Compound & Symmetry & System & Method & Remark & EA [eV] & measured \\
\hline
zinc-blende GaN & - & (110) face, 7.9 Å slab & HSE06@PBE & - & 3.88 & GaN (wurtzite, P63mc): electron affinity = 4.1 eV (298 K) \\
HgK4P2 & R-3m & (11-20) face, 8.4 Å slab & DFT (PBEsol) & - & 2.40 & - \\
BiSb3Se2Te4 & - & sheet & DFT (PBEsol) & - & 4.41 & - \\
B2NP & R3m & (11-20) face, 7.3 Å slab & vdW-DF2 & - & 4.77 & - \\
alpha-Ga2O3 & - & (0001) face, 9.0 Å slab & HSE06@PBE & - & 3.61 & Ga2O3 (C2/m): electron affinity = 4 eV (approximate) \\
Mo2Te3S & Cm & ultrathin sheet, 1-layer slab & rev-vdW-DF2 & doubtful & 3.82 & - \\
CuAgI2 & P21/m & ultrathin sheet, 1-layer slab & revPBE+D3(BJ) & - & 2.78 & - \\
GeSiO4 & P21 & (001) face, 7.0 Å slab & DFT (PBE) & - & 5.04 & - \\
In2SeS & P3m1 & sheet, 3 layers & PBE+D3(BJ) & doubtful & 4.87 & - \\
MoW3Se6Te2 & - & sheet & HSE06@PBE & doubtful & 3.17 & - \\
Sb4Se3Te3 & - & sheet & PBEsol+D3(BJ) & doubtful & 4.11 & - \\
InCuNa2P2 & P-4m2 & (001) face, 21.3 Å slab & hybrid DFT (HSE06) & - & 1.79 & - \\
wurtzite CdSe & P63mc & (10-10) surface, 7.5 Å film & PBE+D4 & - & 4.27 & CdSe (hexagonal, P63mc): electron affinity = 4.95 eV \\
1T-HfS2 & - & ultrathin sheet, 4-layer & DFT (LDA) & - & 5.53 & - \\
Sb4SSeTe4 & C2/m & ultrathin sheet, 2-layer & PBE+D3(BJ) & - & 4.31 & - \\
AlGaSb2 & R3m & (11-20) face, 8.8 Å slab & DFT (PBEsol) & - & 4.06 & - \\
AlGaInAs3 & P3m1 & (11-20) face, 4.1 Å slab & HSEsol & - & 3.47 & - \\
zabuyelite (Li2CO3) & - & (001) face, 11.5 Å slab & DFT (PBE) & - & 1.03 & - \\
chalcopyrite MgSiP2 & - & (110) face, 4.1 Å slab & DFT (PBEsol) & - & 4.34 & - \\
FeOCl & Pmmn & sheet, 1 layer & LDA+U & not the ground state & 6.36 & - \\
Cd2HgS2Se & P3m1 & (11-20) surface, 4.3 Å film & BLYP & - & 3.47 & - \\
TiZrSr2O6 & I4/m & (100) face, 8.4 Å slab & DFT (PBEsol) & - & 3.10 & - \\
Cd2SSe & P4/mmm & (110) face, 5.5 Å slab & DFT (LDA) & - & 4.91 & - \\
Pt3HfS3Se5 & - & ultrathin sheet & hybrid DFT (HSE06) & doubtful & 4.58 & - \\
PbCl2 & - & Te substituting for Cl in a sheet, 7.14% Te & hybrid DFT (HSE06) & doubtful & 6.25 & - \\
In4GaP5 & Imm2 & (100) surface, 6.1 Å film & DFT (PBE) & - & 4.50 & - \\
SnGeSSe & Pm & ultrathin sheet, 1-layer slab & rev-vdW-DF2 & doubtful & 4.01 & - \\
double perovskite Cs2AgInF6 & Fm-3m & (110) surface, 9.6 Å film & DFT (LDA) & - & 4.42 & - \\
ZnCd2Te3 & P3m1 & (11-20) face, 9.2 Å slab & HSE06@PBE & - & 3.64 & - \\
ZrSe2 & P21/c & (100) face, 6.4 Å slab & hybrid DFT (HSE06) & - & 4.91 & ZrSe2 (P-3m1): electron affinity = 5.02 eV ((001) face, photoemission threshold minus known band gap) \\
SiGe & Pmma & (100) face, hydrogen-terminated film, 3.9 Å thick & DFT (PBE) & - & 2.84 & - \\
CdHgSSe & R3m & (11-20) surface, 6.4 Å film & DFT (LDA) & - & 4.74 & - \\